First-principles data

With PBE, we obtain for Br1 Lu2 O4 Sc1 in #63 a calculated Eg of 4.5 eV.

Experiment gives Cu3 Nb1 Se4 (P-43m) a band gap of 2.17 eV (powder, diffuse reflectance edge). With HSE06, we obtain for Cu3 Nb1 Se4 in #121 a calculated Eg of 1.0 eV.

With r2SCAN+D4, we obtain for I5 O1 P1 S1 in #1 a calculated Eg of 1.5 eV.

Calculations on CsSO3F in Ima2 with an optimally tuned hybrid with spin-orbit coupling yield a calculated Eg of 10.3 eV.